Calculated properties

[r2SCAN+D3] NaGe₃P₃ (Pmc2₁, orthorhombic): lattice constant a = 3.613 Å, cell length b = 8.279 Å, c = 10.333 Å; vs measured: a = 3.628, b = 8.407, c = 10.332 Å (93 K, diffraction, on the paper's own axes)
[revTPSS] Bi₄Si₃O₁₂ (I-43d, cubic): lattice constant a = 10.312 Å; vs measured: a = 10.287 Å (diffraction)
[PBE+D3] Cs₂Hg₃I₈ (Cm, monoclinic): lattice constant a = 7.367 Å, cell length b = 21.931 Å, c = 7.662 Å, β angle = 110.02 deg
[PBE] rhombohedral CsGeBr3 (R3m): lattice constant a = 8.027 Å, c = 10.277 Å; vs measured: a = 7.905, c = 9.976 Å (powder X-ray diffraction)
[PBE0] rock-salt RbI (Fm-3m): lattice constant a = 7.445 Å; vs measured: a = 7.32 Å (rocksalt)
[LDA] pyrite-type OsS2 (Pa-3): lattice constant a = 5.574 Å; vs measured: a = 5.64 Å (C2 pyrite)
[optB88-vdW] CsBi₄Te₆ (C2/m, monoclinic): lattice constant a = 52.474 Å, cell length b = 4.450 Å, c = 14.569 Å, β angle = 101.33 deg; vs measured: a = 51.92, b = 4.402, c = 14.512 Å (single crystal, 293 K, single-crystal X-ray diffraction, on the paper's own axes)
[rVV10] RbY(TeO₃)₂ (Pnma, orthorhombic): lattice constant a = 13.689 Å, cell length b = 6.149 Å, c = 8.558 Å; vs measured: a = 13.728, b = 6.041, c = 8.632 Å (298 K, diffraction, on the paper's own axes)
[PBE] Er₃Al₅O₁₂ (Ia-3d, cubic): lattice constant a = 12.047 Å; vs measured: a = 11.98 Å (garnet)
[LDA] Co₃S₄ (Fd-3m, cubic): lattice constant a = 9.068 Å; vs measured: a = 9.406 Å (spinel)
[BEEF-vdW] chalcostibite CuSbS₂: lattice constant a = 6.190 Å, cell length b = 3.863 Å, c = 14.859 Å; vs measured: a = 6.016, b = 3.797, c = 14.499 Å (powder XRD, on the paper's own axes)
[optB88-vdW] Pb₄Ga₄GeS₁₂ (P-42₁c, tetragonal): lattice constant a = 12.833 Å, c = 6.137 Å; vs measured: a = 12.673, c = 6.128 Å